As measured, unstrained AlAs (F-43m) has a volume of 22.67 Å³/atom (diffraction). According to PBE+D3(BJ), zinc-blende AlAs (F-43m) (+0.75% biaxial strain in the (001) plane) has a mean atomic volume of 23.0 A^3/atom.

Measurements on GeTe (Fm-3m) find a volume of 27.16 Å³/atom (diffraction). At the PBE level, α-germanium monotelluride shows a mean atomic volume of 27.9 A^3/atom.

At the PBEsol level, trigonal ordered Sn0.75Si0.25 (P3m1, trigonal) shows a mean atomic volume of 30.7 A^3/atom.

At the SevenNet-0 (machine-learned potential) level, tetragonal CaPd2As2 (I4/mmm, tetragonal) shows a mean atomic volume of 19.5 A^3/atom.

According to LDA, orthorhombic ordered CdSe0.25Te0.75 (Pmm2, orthorhombic) has a mean atomic volume of 32.0 A^3/atom.

According to r2SCAN, Ga6PAs5 (P3m1) (+1.2% biaxial strain in the (10-10) plane) has a mean atomic volume of 22.7 A^3/atom.

At the MACE-MPA-0 (machine-learned potential) level, monoclinic Pt7Ni (P2/m, monoclinic) shows a mean atomic volume of 15.2 A^3/atom.

At the r2SCAN level, tetragonal Sr6CN2S (P4/mmm, tetragonal) shows a mean atomic volume of 25.0 A^3/atom.

Measurements on SnSb2Te4 (R-3m) find a volume of 31.94 Å³/atom (diffraction). According to PBEsol, tetragonal SnSb2Te4 (I-4m2, tetragonal) has a mean atomic volume of 32.3 A^3/atom.

At the LDA level, orthorhombic Ge5Si (Imm2, orthorhombic) (under biaxial strain of +1.5% in the (001) plane) shows a mean atomic volume of 21.8 A^3/atom.

At the ADP (force field) level, monoclinic ZrNb5 (P2/m, monoclinic) (uniaxially strained by +0.75% along [010]) shows a mean atomic volume of 18.5 A^3/atom.

According to PBE, orthorhombic PtCoGeSi (Pmc2_1, orthorhombic) (uniaxially strained by -4.5% along [100]) has a mean atomic volume of 14.2 A^3/atom.